[r²SCAN] TaOs2In in Fm-3m: atomic volume = 16 Å3/atom
[EAM (force field)] NiTi2 in I4/mmm, +1.2% (001) biaxial strain: atomic volume = 15 Å3/atom; vs experimental value: unstrained NiTi2 (Fd-3m): volume = 15.11 Å³/atom (diffraction)